Relaxed structures from a DFT study of W on Zn's site in ZnInGaO4 (R3m)

They can include metastable forms and reference structures, such as a clean host or a free molecule. Learned potentials proposed many of the starting structures, and made any amorphous part.

A periodic cell (Ga9In9O36WZn8, charge +2), relaxed in HSE06 with forces of up to 0.28 eV/Å left:
63
Lattice="-4.966 -8.6013 0 4.966 -8.6013 0 -1.6553 -4.7785 8.5883" pbc="T T T"
Zn -0.013 -11.443 0
Zn -3.24 -5.7 0.022
Zn -1.666 -2.963 0.001
W 0.004 -0.066 0.053
O 3.342 -9.464 0.244
O -3.346 -9.484 0.261
O -0.015 -15.427 0.527
O 1.647 -6.689 0.542
O -1.649 -12.422 0.552
O 1.633 -12.419 0.551
O -0.005 -9.538 0.557
O -1.636 -6.694 0.56
O 0.005 -3.828 0.556
O -0.001 -17.3 2.263
O -1.628 -14.335 2.446
O 1.627 -14.34 2.445
O -3.316 -11.392 2.414
O 3.306 -11.39 2.398
O 1.724 -8.644 2.415
Ga -1.652 -12.407 2.515
Ga 1.65 -12.408 2.521
O 0.006 -11.458 2.515
Ga 0.003 -9.553 2.519
O -1.725 -8.635 2.454
Ga -1.658 -6.695 2.521
Ga 1.671 -6.703 2.496
O 0.007 -5.731 2.534
Ga 0.001 -3.809 2.52
Ga -0.008 -15.27 2.597
Ga 3.293 -9.565 2.746
Ga -3.298 -9.572 2.762
O -3.278 -15.337 4.43
O -1.693 -12.413 4.44
O -0.006 -15.391 4.469
O -4.999 -12.395 4.47
O 1.717 -12.438 4.469
O 0.007 -9.514 4.455
O -1.676 -6.679 4.475
O -1.605 -18.13 4.576
O -3.368 -9.534 4.594
In 0.04 -5.755 5.426
In 1.619 -14.358 5.495
In -1.665 -14.339 5.497
In -0.006 -11.458 5.48
In -3.314 -11.481 5.598
In 3.311 -11.454 5.576
In -1.642 -8.589 5.591
In 1.644 -8.589 5.596
In -0.006 -17.195 5.746
O -3.325 -13.402 6.549
O -0.012 -13.377 6.52
O -1.682 -16.208 6.628
O -1.641 -10.514 6.589
O 1.645 -10.527 6.594
O -3.288 -7.607 6.637
O -0.004 -7.606 6.593
O -4.983 -10.555 6.668
O -1.647 -4.781 6.713
Zn -3.205 -13.32 8.497
Zn -0.123 -13.312 8.474
Zn 1.572 -10.463 8.542
Zn 0.012 -7.746 8.545
Zn -1.652 -10.508 8.557

A periodic cell (Ga9In9O36WZn8, charge +2, net moment 2 μB), relaxed in HSE06 with forces of up to 0.19 eV/Å left:
63
Lattice="-4.966 -8.6013 0 4.966 -8.6013 0 -1.6553 -4.7785 8.5883" pbc="T T T"
W 0.005 -17.207 0.13
O -0.008 -15.314 0.487
O -3.322 -9.549 0.486
O 3.325 -9.54 0.473
O 1.655 -6.69 0.539
O -1.655 -12.419 0.552
O 1.641 -12.416 0.553
O -0.006 -9.56 0.553
O -1.653 -6.694 0.55
O 0.003 -3.824 0.55
O 0.002 -17.207 2.3
O -1.635 -14.34 2.46
O 1.636 -14.341 2.457
Ga -1.651 -12.421 2.52
Ga 1.65 -12.42 2.523
O 0.004 -11.47 2.513
O -3.311 -11.449 2.474
O 3.307 -11.445 2.456
Ga 0.001 -9.562 2.521
O -1.673 -8.61 2.479
O 1.674 -8.617 2.456
Ga -1.655 -6.689 2.519
Ga 1.66 -6.692 2.505
O 0.003 -5.736 2.506
Ga -0.001 -3.823 2.519
Ga -0.003 -15.251 2.6
Ga -3.276 -9.577 2.617
Ga 3.277 -9.573 2.607
O -3.292 -15.303 4.444
O -1.617 -18.135 4.485
O -0.002 -15.338 4.48
O -4.988 -12.418 4.471
O -1.67 -12.432 4.457
O 1.686 -12.442 4.473
O -3.353 -9.535 4.496
O 0.002 -9.541 4.458
O -1.672 -6.673 4.472
In -1.664 -14.336 5.535
In 1.639 -14.343 5.536
In -3.312 -11.471 5.548
In -0.008 -11.464 5.507
In 3.31 -11.454 5.538
In -1.654 -8.598 5.548
In 1.651 -8.592 5.54
In 0.017 -5.744 5.487
In -0.005 -17.198 5.636
O -1.674 -16.234 6.6
O -3.329 -13.384 6.577
O -0.003 -13.377 6.57
O -4.975 -10.53 6.61
O -1.659 -10.509 6.58
O 1.653 -10.512 6.572
O -3.3 -7.63 6.608
O -0.006 -7.627 6.579
O -1.655 -4.78 6.679
Zn -3.239 -13.349 8.531
Zn -0.082 -13.347 8.527
Zn 1.582 -10.457 8.527
Zn 0.008 -7.722 8.535
Zn -1.665 -16.241 8.567
Zn -4.899 -10.464 8.563
Zn -1.657 -10.512 8.555
Zn -3.319 -7.724 8.563

A periodic cell (Ga9In9O36WZn8, charge +2), relaxed in DD-RSH-CAM with forces of up to 0.12 eV/Å left:
63
Lattice="-4.966 -8.6013 0 4.966 -8.6013 0 -1.6553 -4.7785 8.5883" pbc="T T T"
Zn -3.281 -5.73 0.036
Zn -1.673 -2.921 0.002
W 0.001 -0.118 0.098
O 3.288 -9.445 0.231
O -3.292 -9.462 0.257
O -0.013 -15.417 0.627
O -1.648 -12.427 0.558
O 1.637 -12.426 0.558
O -0.001 -9.525 0.562
O -1.634 -6.68 0.575
O 1.64 -6.674 0.563
O 0.002 -3.811 0.562
O -0.004 -17.31 2.299
O -3.314 -11.396 2.418
O 3.302 -11.393 2.4
O 1.725 -8.634 2.448
O -1.647 -14.321 2.486
O 1.648 -14.324 2.472
Ga -1.65 -12.403 2.511
Ga 1.653 -12.408 2.523
O 0.011 -11.455 2.496
Ga 0.007 -9.552 2.514
O -1.717 -8.633 2.468
Ga -1.655 -6.689 2.527
Ga 1.663 -6.691 2.51
O 0.004 -5.722 2.531
Ga -0.002 -3.802 2.517
Ga -0.004 -15.259 2.59
Ga -3.298 -9.573 2.73
Ga 3.295 -9.572 2.738
O -3.297 -15.333 4.443
O -1.684 -12.394 4.427
O 0.01 -9.529 4.448
O 0 -15.374 4.462
O -4.994 -12.393 4.461
O 1.704 -12.427 4.468
O -1.67 -6.703 4.467
O -1.616 -18.154 4.571
O -3.364 -9.543 4.565
In 1.636 -14.356 5.516
In -1.668 -14.335 5.473
In -0.007 -11.458 5.476
In 0.022 -5.754 5.461
In -3.314 -11.478 5.569
In 3.31 -11.488 5.605
In -1.644 -8.598 5.57
In 1.647 -8.6 5.583
In -0.011 -17.206 5.704
O -3.301 -13.385 6.522
O -0.033 -13.37 6.494
O -1.674 -16.217 6.606
O -1.648 -10.512 6.576
O 1.647 -10.529 6.596
O -3.301 -7.638 6.613
O -0.002 -7.64 6.58
O -1.649 -4.843 6.636
O -4.98 -10.552 6.654
Zn -3.215 -13.309 8.489
Zn -0.106 -13.298 8.468
Zn -1.663 -16.22 8.585
Zn -1.654 -10.489 8.563
Zn 1.612 -10.497 8.57
Zn 0.017 -7.705 8.555

A periodic cell (Ga9In9O36WZn8, charge +2, net moment 2 μB), relaxed in DD-RSH-CAM with forces of up to 0.11 eV/Å left:
63
Lattice="-4.966 -8.6013 0 4.966 -8.6013 0 -1.6553 -4.7785 8.5883" pbc="T T T"
W 0.003 -17.203 0.125
O -0.008 -15.325 0.502
O -3.334 -9.543 0.496
O 3.334 -9.536 0.48
O 1.655 -6.691 0.55
O -1.655 -12.42 0.56
O 1.643 -12.417 0.561
O -0.006 -9.559 0.562
O -1.653 -6.695 0.56
O 0.003 -3.822 0.56
O -0.001 -17.208 2.298
O -1.634 -14.341 2.463
O 1.635 -14.343 2.459
Ga -1.65 -12.422 2.523
Ga 1.65 -12.42 2.525
O 0.003 -11.471 2.511
O -3.31 -11.45 2.475
O 3.307 -11.445 2.457
Ga 0.001 -9.562 2.522
O -1.673 -8.611 2.48
O 1.676 -8.618 2.457
Ga -1.655 -6.69 2.523
Ga 1.66 -6.693 2.509
O 0.003 -5.736 2.505
Ga -0.001 -3.823 2.523
Ga -0.004 -15.251 2.601
Ga -3.275 -9.578 2.618
Ga 3.276 -9.575 2.611
O -3.296 -15.303 4.446
O -1.619 -18.138 4.484
O 0 -15.335 4.478
O -4.99 -12.419 4.471
O -1.668 -12.431 4.458
O 1.687 -12.441 4.472
O -3.35 -9.536 4.493
O 0.001 -9.541 4.457
O -1.67 -6.671 4.472
In -1.666 -14.337 5.527
In 1.645 -14.341 5.53
In -3.315 -11.473 5.541
In -0.005 -11.465 5.5
In 3.311 -11.457 5.534
In -1.653 -8.594 5.539
In 1.65 -8.591 5.533
In 0.014 -5.742 5.484
In -0.005 -17.2 5.622
O -1.671 -16.236 6.589
O -3.327 -13.383 6.568
O -0.004 -13.379 6.559
O -4.974 -10.527 6.601
O -1.66 -10.509 6.568
O 1.653 -10.511 6.563
O -3.303 -7.633 6.597
O -0.005 -7.628 6.571
O -1.657 -4.774 6.685
Zn -3.242 -13.351 8.535
Zn -0.078 -13.349 8.531
Zn 1.583 -10.46 8.531
Zn 0.008 -7.718 8.54
Zn -1.664 -16.242 8.571
Zn -4.901 -10.467 8.568
Zn -1.657 -10.512 8.56
Zn -3.319 -7.719 8.566
